Measurements on VO (Fm-3m) find a density of 5.76 g/cm³ (288 to 298 K). According to PBE, VO (R$\bar{3}$m) has a unit-cell parameter a of 3.194 Å, a cell length c of 6.555 Å, a crystallographic density D$_x$ of 5.759 g cm⁻³ and an average nearest-neighbour interatomic distance of 2.143 Å.

In the lab, LaZnPO (P4/nmm) shows a = 4.04, c = 8.91 Å. At the PBE level, LaZnPO (P4/nmm) shows a unit-cell parameter a of 4.045 Å, a cell length c of 8.954 Å, a crystallographic density D$_x$ of 5.696 g cm⁻³ and an average nearest-neighbour interatomic distance of 2.436 Å.

According to PBEsol, Rb$_2$MgZnH$_6$ (Fm$\bar{3}$m) has a unit-cell parameter a of 7.954 Å, a crystallographic density D$_x$ of 3.520 g cm⁻³ and an average nearest-neighbour interatomic distance of 2.103 Å.

Experimentally, In2Si2O7 (C2/m) has a = 6.626, b = 8.604, c = 4.707 Å (single crystal, 300 K, single-crystal X-ray diffraction, on the paper's own axes). Experimentally, unstrained In2Si2O7 (C2/m) has a density of 5.112 g/cm³. At the PBE level, In2Si2O7 (C2/m) (+2.25% biaxial strain in the (100) plane) shows a unit-cell parameter a of 6.612 Å, a cell parameter along the b axis of 8.950 Å, a cell length c of 4.872 Å, a crystallographic density D$_x$ of 4.716 g cm⁻³, an average nearest-neighbour interatomic distance of 1.744 Å and a minimum first-shell coordination distance d$_{min}$ of In of 2.168 Å.

At the PBEsol level, Sr$_2$FeTeO$_6$ (Fm$\bar{3}$m) shows a unit-cell parameter a of 7.997 Å, a crystallographic density D$_x$ of 5.905 g cm⁻³ and an average nearest-neighbour interatomic distance of 2.163 Å.

At the PBEsol level, Sn$_3$GeSi$_8$ (Cm) shows a unit-cell parameter a of 15.00 Å, a cell parameter along the b axis of 4.028 Å, a cell length c of 9.678 Å, a crystallographic density D$_x$ of 3.859 g cm⁻³, an average nearest-neighbour interatomic distance of 2.420 Å and a lattice angle β of the conventional cell of 106.0 deg.

According to PBE, PdNi$_2$ZnSb$_4$ (P2/m) ((100) in-plane biaxial strain of -3%) has a unit-cell parameter a of 5.481 Å, a cell parameter along the b axis of 4.016 Å, a cell length c of 6.988 Å, a crystallographic density D$_x$ of 8.379 g cm⁻³, an average nearest-neighbour interatomic distance of 2.627 Å and a minimum first-shell coordination distance d$_{min}$ of Zn of 2.741 Å.

At the PBEsol level, CoNiSi$_4$ (R$\bar{3}$m) (uniaxial strain ∥ [0001]: -0.75%) shows a unit-cell parameter a of 3.776 Å, a cell length c of 18.37 Å, a crystallographic density D$_x$ of 5.052 g cm⁻³, an average nearest-neighbour interatomic distance of 2.286 Å, a minimum first-shell coordination distance d$_{min}$ of Ni of 2.320 Å and a maximum first-shell bond length around nickel of 2.335 Å.

In the lab, Ba2MnB6O12 (R-3) shows a = 7.11, c = 16.949 Å (diffraction structure determination). According to PBE+U, Ba$_2$MnB$_6$O$_{12}$ (R$\bar{3}$) has a unit-cell parameter a of 7.171 Å and a cell length c of 17.39 Å.

At the PBEsol level, FeCoO2 (P3m1) (-0.75% uniaxial strain along [0001]) shows a unit-cell parameter a of 3.064 Å, a cell length c of 13.78 Å, a crystallographic density D$_x$ of 6.529 g cm⁻³, an average nearest-neighbour interatomic distance of 2.100 Å, a minimum first-shell coordination distance d$_{min}$ of Co of 2.089 Å and a maximum first-shell bond length around cobalt of 2.116 Å.

At the PBE level, RhCo$_4$Ni (Cm) ((001) in-plane biaxial strain of +2%) shows a unit-cell parameter a of 9.464 Å, a cell parameter along the b axis of 2.622 Å, a cell length c of 5.901 Å, a crystallographic density D$_x$ of 9.342 g cm⁻³, an average nearest-neighbour interatomic distance of 2.474 Å and a minimum first-shell coordination distance d$_{min}$ of Ni of 2.443 Å.

According to PBE, CaMnF$_4$ (I4/mcm) has a unit-cell parameter a of 5.460 Å, a cell length c of 10.81 Å, a crystallographic density D$_x$ of 3.526 g cm⁻³ and an average nearest-neighbour interatomic distance of 2.135 Å.

According to PBE, Y2TaNbO8 (C222) has a unit-cell parameter a of 5.686 Å, a cell parameter along the b axis of 11.11 Å, a cell length c of 5.685 Å, a crystallographic density D$_x$ of 5.359 g cm⁻³, an average nearest-neighbour interatomic distance of 2.025 Å and a minimum first-shell coordination distance d$_{min}$ of Y of 2.162 Å.

Experimentally, La2TiO5 (Pnma) has a = 11.009, b = 3.943, c = 11.406 Å (diffraction, on the paper's own axes). Experimentally, unstrained La2TiO5 (Pnma) has a density of 5500 kg/m³. At the PBE level, La2TiO5 (Pnma) (-3% uniaxial strain along [100]) shows a unit-cell parameter a of 10.73 Å, a cell parameter along the b axis of 3.955 Å, a cell length c of 11.71 Å, a crystallographic density D$_x$ of 5.425 g cm⁻³, an average nearest-neighbour interatomic distance of 2.079 Å and a minimum first-shell coordination distance d$_{min}$ of La of 2.392 Å.

Measurements on C (Fmmm) find a = 2.456, b = 4.254, c = 6.696 Å (diffraction, on the paper's own axes). Measurements on unstrained C (phase not stated) find a density of 3.5 g/cm³ (293 K, higher of two allotrope values). At the rev-vdW-DF2 level, C (Fmmm) (uniaxial strain ∥ [100]: +2%) shows a unit-cell parameter a of 2.516 Å, a cell parameter along the b axis of 4.255 Å, a cell length c of 6.675 Å, a crystallographic density D$_x$ of 2.233 g cm⁻³, an average nearest-neighbour interatomic distance of 1.423 Å and a minimum first-shell coordination distance d$_{min}$ of C of 1.423 Å.

When AlN (wurtzite, P63mc) is measured, the density is 3.26 g/cm³ (300 K). At the PBEsol level, layered hexagonal AlN shows a unit-cell parameter a of 3.302 Å, a cell length c of 4.140 Å, a crystallographic density D$_x$ of 3.483 g cm⁻³ and an average nearest-neighbour interatomic distance of 1.906 Å.